Calculated properties

formula, space group, system, method, remark, result, observed
NaAsS2, "C2/c, No. 15", -, DFT (r2SCAN), -, cell volume per atom 22 Å³/atom, NaAsS2 (P21/c): volume = 23.13 Å³/atom (diffraction)
Y4ZnGa3, "Pmm2, No. 25", "substitutional Sn impurity at the Ga site (site 3 of 3), site fraction 1/12", MACE-MPA-0 (machine-learned potential), -, substitutional energy -0.2 eV, -
ordered Zr0.5Ti0.5GeO4, "Cm, No. 8", "neutral Ti on the Ge site (5-fold site), 36-site supercell, all Δμ = 0 relative to the elemental phases", DFT (r2SCAN), doubtful: it includes the strain energy of another functional's geometry, formation energy -5.1 eV, -
SrMnF5, "C2/c, No. 15", -, r2SCAN+rVV10, not the ground state, maximum site-projected spin moment 3.405 Bohr magnetons, -
LaCoO3, "Pnma, No. 62", "(001) surface plane, film thickness 5.4 Å", HISS, -, theoretical minimum direct energy gap 3.616 eV, "bulk LaCoO3 (perovskite, R-3c): band gap = 0.8 eV (approximate value)"
Ca4Cu, "Cc, No. 9", "substitutional Li impurity at the Cu site, site fraction 1/6", hybrid DFT (HSE06), -, substitutional energy 0.1 eV, -
SrPd4Bi2, "I4/mcm, No. 140", -, DFT (LDA), -, DOS within ~0.4 eV of EF 0.513 states/eV per atom, -
1T'-TaTe2, "C2/m, No. 12", "substitutional Bi impurity at the Te site (site 3 of 3), site fraction 1/18", HSE06+D3(BJ), -, substitutional energy 1.3 eV, -
Mg2ZnO3, "Cmmm, No. 65", "neutral vacant Mg site (site 3 of 3), 48-site supercell, all Δμ = 0 relative to the elemental phases", MACE-MPA-0 (machine-learned potential), -, formation energy 5.0 eV, -
Hf5C4N, C2/m, "(100) surface, 14.1 Å film", GAM, doubtful: it includes the strain energy of another functional's geometry, surface energy 3.7 J m-2, -
Y4PtZn2Al, R-3m, -, PET-MAD-S 1.6 (machine-learned potential), -, Voigt–Reuss–Hill shear modulus 33.37 GPa; Hill Young's modulus EH 86.38 GPa; elastic modulus C11 115.0 GPa; elastic modulus C12 51.34 GPa; elastic modulus C13 42.42 GPa; elastic modulus C33 127.8 GPa, -
Pd3Au3Ga2, "P-62m, No. 189", "substitutional Zn impurity at the Pd site, site fraction 1/9", r2SCAN+rVV10, -, DOS within ~0.4 eV of EF 0.352 states/eV per atom, -
La3BiO3, "C2/m, No. 12", "substitutional Hf impurity at the La site (site 1 of 3), site fraction 1/18", DFT (r2SCAN), -, net spin magnetization integrated over the cell 1 Bohr magnetons; maximum site-projected spin moment 0.041 Bohr magnetons, -
Zr2S3, "P-31c, No. 163", "substitutional Ta impurity at the Zr site (site 2 of 3), site fraction 1/16", r2SCAN+SOC, doubtful: it includes the strain energy of another functional's geometry, substitutional energy 2.1 eV, -
Pd2Ni, "Immm, No. 71", -, DFT (r2SCAN), -, net magnetization 0.5 μ_B/atom, -
MoPt5Cu4, "P4/mmm, No. 123", "(101) surface plane, film thickness 5.4 Å", MACE-MPA-0 (machine-learned potential), -, surface energy 1.7 J m-2, -
Hf2ZrC2N, "P-3m1, No. 164", "(11-20) surface plane, film thickness 6.5 Å", PET-MAD-S 1.6 (machine-learned potential), -, surface energy 3.4 J m-2, -
Mo2WPt6Ni3, "Cmmm, No. 65", -, DFT (PBEsol), -, cell volume per atom 14 Å³/atom, -
MoTe2, P-6m2, "sheet, 3 layers", TASK, doubtful, directionally averaged hole effective mass (harmonic mean) 0.589 mₑ, -
ordered Hf0.75Ti0.25NiSi, "P-43m, No. 215", -, DFT (PBEsol), doubtful, static dielectric constant κ 26, -
ordered ZrSb0.5As0.25P0.25, "P-3m1, No. 164", "neutral vacant Zr site (3-fold site), 32-site supercell, all Δμ = 0 relative to the elemental phases", OFR2, doubtful: it includes the strain energy of another functional's geometry, formation energy 3.7 eV, -
α-Si3N4, -, "substitutional Zn impurity at the Si site (site 1 of 2), site fraction 1/12", hybrid DFT (HSE06), -, theoretical maximum gap around the Fermi energy 4.632 eV; theoretical E_gap (HOMO-LUMO) 0.531 eV; net spin magnetization integrated over the cell 2 Bohr magnetons; maximum site-projected spin moment 0.463 Bohr magnetons, "undoped Si3N4 (P31c): optical gap = 5.6 eV (powder, diffuse reflectance edge)"
FePb2C6N6, "P-3, No. 147", -, HISS, -, theoretical energy gap 5.3 eV, -
TeSe2O6, "P21/c, No. 14", -, MACE-MPA-0 (machine-learned potential), -, Voigt–Reuss–Hill shear modulus 16.79 GPa; Hill Young's modulus EH 43.63 GPa; Poisson's ratio (Hill) 0.299; longitudinal sound speed in the polycrystalline material 3.797 km/s; transverse sound velocity vt of the polycrystalline aggregate 2.031 km/s; elastic Debye temperature θD 261.2 K, -
Li3NbO4, I-43m, "Al substituting for Nb, 1 in 4", hybrid DFT (HSE06), -, cell length a 8.341 Å; average nearest-neighbor distance at the 3-coordinate dopant site 1.878 Å; lattice volume change on a per-atom basis -1.680 %, -
In3Ga4AsSb6, P1, "neutral As-on-Ga antisite (site 1 of 4), 28-atom cell", DFT (r2SCAN), -, mean outward displacement of first-shell atoms from the defect site 0.095 Å; maximum displacement of a host atom from its unrelaxed position 0.169 Å, -
AuBiTe, "P213, No. 198", "(001) surface plane, film thickness 6.9 Å", PET-OMat-S (machine-learned potential), -, surface energy 0.2 J m-2, -
V8GaC4, "P-1, No. 2", "neutral vacant C site (site 1 of 2), 26 atoms per supercell", DFT (r2SCAN), -, mean outward displacement of first-shell atoms from the defect site -0.016 Å; maximum displacement of a host atom from its unrelaxed position 0.095 Å, -
IrBiSb, P21/c, "(100) surface, 12.2 Å film", DFT (PBEsol), -, surface energy 0.9 J m-2, -
GaAl2PSb2, "Cm, No. 8", -, HSEsol, -, theoretical minimum direct energy gap 1.441 eV, -
CrTi3C3N, Cm, "neutral C vacancy (site 1 of 3), 32-atom cell, from the pure elements", DFT (PBEsol), -, formation energy 1.0 eV, -
Ca6AgGa5, "Cmmm, No. 65", "(010) surface plane, film thickness 15.3 Å", DFT (r2SCAN), doubtful, DOS within ~0.2 eV of EF 0.468 states/eV per atom, -